DFT results

Within rigid-ion Morse (force field), B3 ZnO (+2.4% uniaxial strain along [110]) is found to have a strain energy of 1.925 meV per atom and an axial stress under uniaxial loading (tensile positive) of 2.128 GPa.

AlNi2Ti (space group Fm-3m, cubic) was studied in PBEsol, where its electronic density of states near the Fermi level (within about 0.2 eV) equals 0.856 states/eV per atom, its average vF equals 3.063 10⁵ m/s, its arithmetic mean of the Voigt and Reuss shear moduli equals 71.61 GPa, its Young's modulus (Voigt–Reuss–Hill average) equals 189.6 GPa, its c11 equals 233.4 GPa and its c12 equals 152.6 GPa. When AlNi2Ti (phase not stated) is measured, the Young's modulus is 262.3 GPa (reaction phase in brazed joint, nanoindentation).

Within optB86b-vdW, CdBeSSe (space group P3m1, trigonal) is found to have a V/N of 21.0 Å3/atom.

Ge3Si (space group P-4m2) was studied in PBEsol, where its a-axis length equals 3.962 angstrom, its cell length c equals 5.602 angstrom, its density ρ equals 4.644 g/cm³ and its mean nearest-neighbour (NN) spacing equals 2.417 angstrom.

Within PBEsol, Pb2PdLa (space group P4/mmm, tetragonal) is found to have a polycrystalline shear wave velocity of 1.557 km/s and an elastic Debye temperature θD of 177.7 K.

Within PBEsol, NiAs-type ScTe (space group P63/mmc) is found to have an a-axis length of 4.044 angstrom, a cell length c of 6.936 angstrom, a density ρ of 5.835 g/cm³ and a mean nearest-neighbour (NN) spacing of 2.908 angstrom. When it is measured, a = 4.12, c = 6.748 Å (NiAs type) and the density is 5.65 g/cm³ (hexagonal, 298 K).

cubic AlAs (+0.5% uniaxial strain along [001]) was studied in PET-MAD-S 1.6 (machine-learned potential), where its strain energy equals 0.148 meV per atom and its axial stress under uniaxial loading (tensile positive) equals 0.387 GPa.

Within LDA, InNb2C MAX phase (space group P63/mmc, hexagonal) is found to have an electronic density of states near the Fermi level (within about 0.2 eV) of 0.445 states/eV per atom.

wurtzite MgSe (at 1.5 GPa) was studied in PBE, where its computed min. direct gap equals 2.705 eV. In experiments on MgSe (zinc blende, F-43m) at ambient pressure, the band gap is 4.05 eV (300 K).

Within LDA, RbO3Br (space group R3m, rhombohedral) is found to have a V/N of 16.0 Å3/atom.

Ru2AlSi (space group P4/mmm) was studied in r²SCAN, where its computed band gap equals 0.00 eV.

Within PET-OMAD-S (machine-learned potential), ordered Mg0.5Zn0.5O (space group R-3m, rhombohedral) is found to have a lowest zone-centre optic mode frequency (negative when imaginary) of 174.2 cm⁻¹, a direction-averaged lattice contribution to the thermal conductivity at 300 K of 9.947 W/(m K), a lattice thermal conductivity perpendicular to the c axis at 300 K of 10.52 W/(m K), a κph ∥ c at 300 K of 8.793 W/(m K) and a mean κ_lat of the monoisotopic crystal at T = 300 K of 10.18 W/(m K).

Within PET-OMAD-S (machine-learned potential), AlAgLi2 (space group F-43m, cubic) is found to have a V/N of 15.1 Å3/atom. As measured, AlAgLi2 (F-43m) has a volume of 16.00 Å³/atom (diffraction).

Sr2NH (space group R-3m, rhombohedral) was studied in PET-OMAD-S (machine-learned potential), where its incompressibility equals 45 GPa.

1T-PdTe2 was studied in PBEsol, where its V/N equals 23.9 Å3/atom. Measurements on it find a volume of 23.90 Å³/atom (113 K, diffraction).

Within LDA, AlB2-type NbB2 (space group P6/mmm) (+2% uniaxial strain along [11-20], other dimensions held) is found to have an electronic density of states near the Fermi level (within about 0.2 eV) of 0.340 states/eV per atom and an average vF of 8.062 10⁵ m/s.

alpha-cristobalite SiO2 (space group P41212, tetragonal) was studied in PBEsol (remark: without LO-TO splitting), where its highest-frequency Γ mode without LO–TO splitting equals 1185 cm⁻¹. Experimentally, SiO2 (P41212) has a highest zone-centre phonon of 1196 cm⁻¹ (powder, infrared spectroscopy).

ordered AlP0.5As0.5 (space group R3m, rhombohedral) was studied in PBEsol, where its V/N equals 21.7 Å3/atom.

Within r²SCAN, InTe (space group Fm-3m) (-1% biaxial strain in the (111) plane) is found to have an electron-phonon resistivity at 300 K of 23.5 μΩ-cm.

Al3Cu (space group Cmmm, orthorhombic) was studied in PBEsol, where its a-axis length equals 5.444 angstrom, its lattice parameter b equals 7.767 angstrom, its cell length c equals 2.782 angstrom, its density ρ equals 4.080 g/cm³ and its mean nearest-neighbour (NN) spacing equals 2.722 angstrom.

ordered Hg0.5Zn0.5S (space group P63mc, hexagonal) was studied in PBEsol, where its direction-averaged hole mass mh (harmonic mean) equals 0.162 mₑ, its arithmetic mean of the Voigt and Reuss shear moduli equals 22.67 GPa, its Young's modulus (Voigt–Reuss–Hill average) equals 61.09 GPa, its c11 equals 92.42 GPa and its c12 equals 51.19 GPa.

Mg2SiO4 (space group Fd-3m) (at 2.5 GPa) was studied in BLYP, where its conduction-band effective mass equals 0.41 mₑ.

rock salt BaSe (-1.5% uniaxial strain along [110]) was studied in PBEsol, where its density ρ equals 5.125 g/cm³, its mean nearest-neighbour (NN) spacing equals 3.268 angstrom, its shortest Ba–neighbor distance in the first coordination shell equals 3.268 angstrom, its longest Ba bond length in the first coordination shell equals 3.282 angstrom and its mean ε_trans equals 0.458 %. Experiment gives unstrained BaSe (cubic, Fm-3m) a density of 5.02 g/cm³ (298 K).

Within PBEsol, CdHf2 (space group I4/mmm, tetragonal) (on the lattice of Hf2Cu) is found to have an electronic density of states near the Fermi level (within about 0.2 eV) of 0.742 states/eV per atom and an average vF of 4.125 10⁵ m/s.

Within PBEsol, GaAu (space group P213, cubic) is found to have a computed band gap of 0.00 eV. In the lab, GaAu (Pnma) shows a band gap of 0 eV (a metal, no gap).

Within r²SCAN, cubic SrF2 (space group Fm-3m, cubic) (+0.75% biaxial strain in the (110) plane) (remark: doubtful) is found to have a direction-averaged hole mass mh (harmonic mean) of 2.253 mₑ.

pyrite-type RuS2 (space group Pa-3, cubic) was studied in PBEsol, where its conduction-band effective mass equals 0.34 mₑ.

ordered K0.75Li0.25Br (space group Pm-3m, cubic) was studied in PBE+D3, where its V/N equals 33.3 Å3/atom.

cristobalite-type BPO4 (space group I-4, tetragonal) was studied in PET-OMAD-S (machine-learned potential) (remark: without LO-TO splitting), where its highest-frequency Γ mode without LO–TO splitting equals 1090 cm⁻¹.

Within r²SCAN, Rh3Hf (space group Pm-3m, cubic) is found to have a V/N of 15.0 Å3/atom. In the lab, it shows a volume of 14.96 Å³/atom (diffraction).

Within r²SCAN, AlCu3 (space group P-6m2) is found to have a V/N of 12.3 Å3/atom.

Within PBE0, ordered Ge0.25Si0.75 (space group P-4m2, tetragonal) (+2.4% biaxial strain in the (110) plane) is found to have a computed band gap of 1.51 eV.